{"formula": "YBaCuFeO5", "sg": "P4mm", "case": "-1.5% biaxial strain in the (001) plane", "xc": "DFT-PBE", "cell length a [angstrom]": 3.836, "unit-cell edge length c [angstrom]": 7.974, "density [g/cm^3]": 6.023, "mean NN distance [angstrom]": 2.064, "shortest Ba–X distance (X in the first shell) [angstrom]": 2.765, "longest Ba–neighbour distance in the first coordination sphere [angstrom]": 2.940, "expt.": "unstrained YBaCuFeO5 (P4mm): a = 3.86, c = 7.64 Å"}
{"formula": "Li8VO6", "sg": "R-3", "case": "+2% biaxial strain in the (0001) plane", "xc": "DFT-PBE", "cell length a [angstrom]": 5.475, "unit-cell edge length c [angstrom]": 14.78, "density [g/cm^3]": 2.628, "mean NN distance [angstrom]": 1.951, "shortest Li–X distance (X in the first shell) [angstrom]": 1.916, "longest Li–neighbour distance in the first coordination sphere [angstrom]": 2.510}
{"formula": "InGaNAs", "sg": "Pm", "xc": "DFT-PBEsol", "cell length a [angstrom]": 6.078, "b-axis length [angstrom]": 3.660, "unit-cell edge length c [angstrom]": 6.671, "density [g/cm^3]": 6.120, "mean NN distance [angstrom]": 2.144, "β (conventional cell) [°]": 90.80}
{"formula": "quartz (silica)", "sg": "P3221", "case": "+0.5% biaxial strain in the (0001) plane", "xc": "DFT-PBEsol", "cell length a [angstrom]": 4.973, "unit-cell edge length c [angstrom]": 5.437, "density [g/cm^3]": 2.570, "mean NN distance [angstrom]": 1.621, "shortest Si–X distance (X in the first shell) [angstrom]": 1.621, "longest Si–neighbour distance in the first coordination sphere [angstrom]": 1.624, "expt.": "unstrained SiO2 (low quartz (α-quartz), P3121): a = 4.913 Å; unstrained SiO2 (β-quartz (low-temperature, trigonal), P3121): density = 2.65 g/cm³ (298 K)"}
{"formula": "Ga4AlAs3Sb2", "sg": "Cm", "case": "-1.6% biaxial strain in the (001) plane", "xc": "DFT-PBE", "cell length a [angstrom]": 13.69, "b-axis length [angstrom]": 4.132, "unit-cell edge length c [angstrom]": 10.29, "density [g/cm^3]": 5.031, "mean NN distance [angstrom]": 2.509, "shortest Al–X distance (X in the first shell) [angstrom]": 2.475}
{"formula": "InGa3N3Sb", "sg": "P3m1", "xc": "rev-vdW-DF2", "cell length a [angstrom]": 3.203, "unit-cell edge length c [angstrom]": 14.37, "density [g/cm^3]": 6.345, "mean NN distance [angstrom]": 2.090, "shortest In–X distance (X in the first shell) [angstrom]": 2.252, "longest In–neighbour distance in the first coordination sphere [angstrom]": 2.252}
{"formula": "Zr3TiN4", "sg": "R-3m", "xc": "DFT-PBEsol", "cell length a [angstrom]": 3.166, "unit-cell edge length c [angstrom]": 30.95, "density [g/cm^3]": 6.999, "mean NN distance [angstrom]": 2.226}
{"formula": "Sr2TiSnO6", "sg": "I4/m", "case": "+3% uniaxial strain along [001]", "xc": "DFT-PBE", "cell length a [angstrom]": 5.606, "unit-cell edge length c [angstrom]": 8.361, "density [g/cm^3]": 5.534, "mean NN distance [angstrom]": 2.126, "shortest Ti–X distance (X in the first shell) [angstrom]": 1.962, "longest Ti–neighbour distance in the first coordination sphere [angstrom]": 2.045}
{"formula": "NaMnAs", "sg": "P4/nmm", "xc": "DFT-PBEsol", "cell length a [angstrom]": 4.029, "unit-cell edge length c [angstrom]": 7.032, "density [g/cm^3]": 4.448, "mean NN distance [angstrom]": 2.664, "expt.": "a = 4.213, c = 7.096 Å (high-resolution X-ray diffraction), density = 4.09 g/cm³ (Cu2Sb type, measured density)"}
{"formula": "Fe2SSe", "sg": "P4mm", "xc": "rev-vdW-DF2", "cell length a [angstrom]": 3.615, "unit-cell edge length c [angstrom]": 5.210, "density [g/cm^3]": 5.433, "mean NN distance [angstrom]": 2.194}
{"formula": "hexagonal GdH3O3", "case": "+0.5% biaxial strain in the (0001) plane", "xc": "DFT-PBE", "cell length a [angstrom]": 6.447, "unit-cell edge length c [angstrom]": 3.609, "density [g/cm^3]": 5.324, "mean NN distance [angstrom]": 1.187, "shortest Gd–X distance (X in the first shell) [angstrom]": 2.463, "longest Gd–neighbour distance in the first coordination sphere [angstrom]": 2.814, "expt.": "unstrained GdH3O3 (P63/m): a = 6.345, c = 3.63 Å, density = 5.56 g/cm³"}
{"formula": "ZnZrH6", "sg": "R-3m", "case": "at 10 GPa", "xc": "DFT-PBEsol", "cell length a [angstrom]": 3.264, "unit-cell edge length c [angstrom]": 15.99, "density [g/cm^3]": 5.492, "mean NN distance [angstrom]": 1.844, "shortest Zn–X distance (X in the first shell) [angstrom]": 1.705, "longest Zn–neighbour distance in the first coordination sphere [angstrom]": 1.705}
{"formula": "HfZrSe2Te2", "sg": "Pm", "xc": "PBE+D3(BJ)", "cell length a [angstrom]": 6.362, "b-axis length [angstrom]": 3.799, "unit-cell edge length c [angstrom]": 6.578, "density [g/cm^3]": 7.133, "mean NN distance [angstrom]": 2.733, "β (conventional cell) [°]": 90.02}
{"formula": "Fe2GeSi", "sg": "P-6m2", "xc": "DFT-PBEsol", "cell length a [angstrom]": 4.868, "unit-cell edge length c [angstrom]": 7.674, "density [g/cm^3]": 6.718, "mean NN distance [angstrom]": 2.374, "shortest Ge–X distance (X in the first shell) [angstrom]": 2.404, "longest Ge–neighbour distance in the first coordination sphere [angstrom]": 2.434}
{"formula": "AsTaF8", "sg": "Cmmm", "case": "at 0.5 GPa", "xc": "PBE+D3(BJ)", "cell length a [angstrom]": 5.915, "b-axis length [angstrom]": 7.372, "unit-cell edge length c [angstrom]": 6.796, "density [g/cm^3]": 4.571, "mean NN distance [angstrom]": 1.905, "shortest Ta–X distance (X in the first shell) [angstrom]": 1.891}
{"formula": "Co2CrO5", "sg": "Cmcm", "xc": "PBE+U", "cell length a [angstrom]": 3.722, "b-axis length [angstrom]": 9.298, "unit-cell edge length c [angstrom]": 9.458}
{"formula": "Sn2SSe3", "sg": "P3m1", "xc": "PBE+D3(BJ)", "cell length a [angstrom]": 3.798, "unit-cell edge length c [angstrom]": 11.91, "density [g/cm^3]": 5.654, "mean NN distance [angstrom]": 2.687}
{"formula": "Cd3Mg4S4Se3", "sg": "R3m", "case": "-1.2% biaxial strain in the (11-20) plane", "xc": "DFT-PBEsol", "cell length a [angstrom]": 4.112, "unit-cell edge length c [angstrom]": 69.92, "density [g/cm^3]": 3.845, "mean NN distance [angstrom]": 2.481, "shortest Se–X distance (X in the first shell) [angstrom]": 2.533, "longest Se–neighbour distance in the first coordination sphere [angstrom]": 2.624}
{"formula": "Sc3AlN4", "sg": "C2/m", "xc": "DFT-r2SCAN", "cell length a [angstrom]": 9.789, "b-axis length [angstrom]": 4.449, "unit-cell edge length c [angstrom]": 8.826, "density [g/cm^3]": 4.216, "mean NN distance [angstrom]": 2.135, "β (conventional cell) [°]": 116.8}
{"formula": "divanadium hydride (V2H)", "sg": "C2/m", "case": "-3% biaxial strain in the (001) plane", "xc": "DFT-PBE", "cell length a [angstrom]": 4.309, "b-axis length [angstrom]": 2.867, "unit-cell edge length c [angstrom]": 4.604, "density [g/cm^3]": 6.051, "mean NN distance [angstrom]": 1.799, "shortest H–X distance (X in the first shell) [angstrom]": 1.799, "expt.": "V2H (C2/m): a = 4.457, b = 3.002, c = 4.476 Å (powder, 300 K, on the paper's own axes)"}
{"formula": "Hf2ZrTiO8", "sg": "P-42m", "xc": "DFT-PBEsol", "cell length a [angstrom]": 5.024, "unit-cell edge length c [angstrom]": 5.037, "density [g/cm^3]": 8.151, "mean NN distance [angstrom]": 1.989, "shortest Ti–X distance (X in the first shell) [angstrom]": 1.860, "longest Ti–neighbour distance in the first coordination sphere [angstrom]": 1.860}
{"formula": "hcp Sn", "sg": "P63/mmc", "xc": "DFT-PBE", "cell length a [angstrom]": 3.359, "unit-cell edge length c [angstrom]": 5.672, "density [g/cm^3]": 7.115, "mean NN distance [angstrom]": 3.359, "shortest Sn–X distance (X in the first shell) [angstrom]": 3.359, "longest Sn–neighbour distance in the first coordination sphere [angstrom]": 3.436, "expt.": "Sn (A5, I41/amd): density = 7.3 g/cm³ (298 K)"}
{"formula": "PbCd4Se5", "sg": "Imm2", "case": "+0.75% biaxial strain in the (010) plane", "xc": "DFT-PBE", "cell length a [angstrom]": 4.459, "b-axis length [angstrom]": 22.62, "unit-cell edge length c [angstrom]": 6.342, "density [g/cm^3]": 5.459, "mean NN distance [angstrom]": 2.717, "shortest Se–X distance (X in the first shell) [angstrom]": 2.685}
{"formula": "In2AlP2As", "sg": "P3m1", "xc": "DFT-r2SCAN", "cell length a [angstrom]": 4.115, "unit-cell edge length c [angstrom]": 10.12, "density [g/cm^3]": 4.403, "mean NN distance [angstrom]": 2.478, "shortest P–X distance (X in the first shell) [angstrom]": 2.358, "longest P–neighbour distance in the first coordination sphere [angstrom]": 2.564}
{"formula": "InGa3Te4", "sg": "P3m1", "xc": "PBE+D3(BJ)", "cell length a [angstrom]": 4.133, "unit-cell edge length c [angstrom]": 16.78, "density [g/cm^3]": 5.580, "mean NN distance [angstrom]": 2.627, "shortest In–X distance (X in the first shell) [angstrom]": 2.608, "longest In–neighbour distance in the first coordination sphere [angstrom]": 2.812}
{"formula": "MgSnCSe", "sg": "R3m", "case": "-2.4% uniaxial strain along [11-20]", "xc": "DFT-PBEsol", "cell length a [angstrom]": 3.855, "unit-cell edge length c [angstrom]": 20.30, "density [g/cm^3]": 4.544, "mean NN distance [angstrom]": 2.241, "shortest Sn–X distance (X in the first shell) [angstrom]": 2.016, "longest Sn–neighbour distance in the first coordination sphere [angstrom]": 2.016}
{"formula": "Zn2SnGeO6", "sg": "R3", "xc": "DFT-PBEsol", "cell length a [angstrom]": 5.154, "unit-cell edge length c [angstrom]": 13.57, "density [g/cm^3]": 6.670, "mean NN distance [angstrom]": 1.945, "shortest Sn–X distance (X in the first shell) [angstrom]": 2.034, "longest Sn–neighbour distance in the first coordination sphere [angstrom]": 2.116}
{"formula": "BaSrMn2O6", "sg": "P-6m2", "case": "spins ferromagnetic", "xc": "DFT-r2SCAN", "cell length a [angstrom]": 5.588, "unit-cell edge length c [angstrom]": 4.860, "density [g/cm^3]": 5.443, "mean NN distance [angstrom]": 2.081}
{"formula": "LaZrNO2", "sg": "Pmma", "case": "at 5 GPa", "xc": "DFT-r2SCAN", "cell length a [angstrom]": 5.938, "b-axis length [angstrom]": 3.953, "unit-cell edge length c [angstrom]": 5.982, "density [g/cm^3]": 6.531, "mean NN distance [angstrom]": 2.141, "shortest La–X distance (X in the first shell) [angstrom]": 2.411}
{"formula": "WIr3O8", "sg": "C2/m", "xc": "DFT-PBEsol", "cell length a [angstrom]": 9.140, "b-axis length [angstrom]": 6.271, "unit-cell edge length c [angstrom]": 4.516, "density [g/cm^3]": 11.40, "mean NN distance [angstrom]": 1.961, "β (conventional cell) [°]": 90.50}
{"formula": "zircon (ZrSiO4)", "case": "-0.75% uniaxial strain along [001]", "xc": "DFT-PBEsol", "cell length a [angstrom]": 6.634, "unit-cell edge length c [angstrom]": 5.941, "density [g/cm^3]": 4.657, "mean NN distance [angstrom]": 1.714, "shortest Zr–X distance (X in the first shell) [angstrom]": 2.132, "longest Zr–neighbour distance in the first coordination sphere [angstrom]": 2.254, "expt.": "unstrained ZrSiO4 (zircon, I41/amd): a = 6.6, c = 5.98 Å (single crystal, high (undamaged) zircon), density = 4.7 g/cm³ (298 K)"}
{"formula": "InGaAl2N4", "sg": "I-4", "case": "at 5 GPa", "xc": "DFT-PBEsol", "cell length a [angstrom]": 4.525, "unit-cell edge length c [angstrom]": 8.973, "density [g/cm^3]": 5.324, "mean NN distance [angstrom]": 1.917, "shortest In–X distance (X in the first shell) [angstrom]": 2.115, "longest In–neighbour distance in the first coordination sphere [angstrom]": 2.115}